Computed values

Q: What does SevenNet-l3i5 (machine-learned potential) give for LaAg2Si2 (space group I4/mmm, no. 139)?
A: The volume is 20 Å³ per atom.
Measurements on it find a volume of 19.63 Å³/atom (diffraction).

Task: estimate the DFT (PBEsol) result for Be2SSe (space group I-42d, no. 122).
Answer: volume 15 Å³ per atom

Task: estimate the r2SCAN+rVV10 result for PtSBr2 (space group P2_1/m, no. 11) (biaxial ε∥ = -1%, (100) plane).
Answer: volume 25 Å³ per atom

Task: estimate the r2SCAN+SOC result for Ca2SrCl6 (space group P-62m).
Answer: volume 24 Å³ per atom

Q: What does HSE06 hybrid DFT give for CsBr (space group P63/mmc)?
A: The volume is 50 Å³ per atom.

Q: What does r2SCAN meta-GGA give for InAl3P2As2 (space group Pmm2)?
A: The volume is 23 Å³ per atom.

Q: What does MACE-MPA-0 (machine-learned potential) give for AgMgAsS4 (space group I-4, no. 82)?
A: The volume is 23 Å³ per atom.

Q: What does HSE06 hybrid DFT give for Pd2AuCu3 (space group P4/mmm)?
A: The volume is 14 Å³ per atom.

Q: What does PET-OMAD-S (machine-learned potential) give for GeSiC2 (space group R3m, no. 160)?
A: The volume is 11 Å³ per atom.

Task: estimate the SCAN+rVV10 result for Rb2BeO2 (space group I4/mmm).
Answer: volume 20 Å³ per atom

Q: What does vdW-DF2 give for Sn13C (space group I-4m2)?
A: The volume is 37 Å³ per atom.

Task: estimate the PET-OMAD-S (machine-learned potential) result for In5As4Sb (space group R3m, no. 160) (pressure: 1.5 GPa).
Answer: volume 29 Å³ per atom

Task: estimate the DFT (PBEsol) result for YLu5Al2O2 (space group I4/mmm, no. 139).
Answer: volume 19 Å³ per atom

Q: What does r2SCAN+D3(BJ)-ATM give for Nb2SiP (space group P4mm, no. 99)?
A: The volume is 16 Å³ per atom.

Q: What does DFT (PBEsol) give for NaAlPb2O6 (space group R3, no. 146)?
A: The volume is 12 Å³ per atom.

Task: estimate the HSEsol+SOC result for MoPt2 (space group Immm, no. 71) (-3% axial strain in the [010] direction).
Answer: volume 14 Å³ per atom
Experiment gives unstrained MoPt2 (Immm) a volume of 14.77 Å³/atom (diffraction).

Q: What does DFT (PBEsol) give for pyrite PdSe2 (pressure: 16 GPa)?
A: The volume is 17 Å³ per atom.
Experimentally, PdSe2 (Pbca) at ambient pressure has a volume of 21.20 Å³/atom (diffraction).

Task: estimate the PET-MAD-S 1.6+D3(BJ) (machine-learned potential) result for ScBiSb2Se2Te4 (space group Pm, no. 6) (biaxial ε∥ = +1.5%, (010) plane).
Answer: volume 31 Å³ per atom

Task: estimate the SevenNet-0 (machine-learned potential) result for HfZr2Ni (space group P4/mmm, no. 123).
Answer: volume 20 Å³ per atom

Q: What does SevenNet-0 (machine-learned potential) give for K3LuNb2O8 (space group P-3m1, no. 164)?
A: The volume is 18 Å³ per atom.

Task: estimate the MACE-MPA-0 (machine-learned potential) result for RbInSe (space group Cmcm, no. 63) (+1% axial strain in the [010] direction).
Answer: volume 36 Å³ per atom

Task: estimate the r2SCAN meta-GGA result for Co3N (space group P6322) (-0.75% uniaxial strain along [0001]).
Answer: volume 9 Å³ per atom

Q: What does DFT (PBEsol) give for SrPdAg4 (space group P-6m2) (-3% biaxial strain in the (10-10) plane)?
A: The volume is 20 Å³ per atom.

Task: estimate the r2SCAN meta-GGA result for Cd3AsBr2Cl (space group Pm, no. 6).
Answer: volume 34 Å³ per atom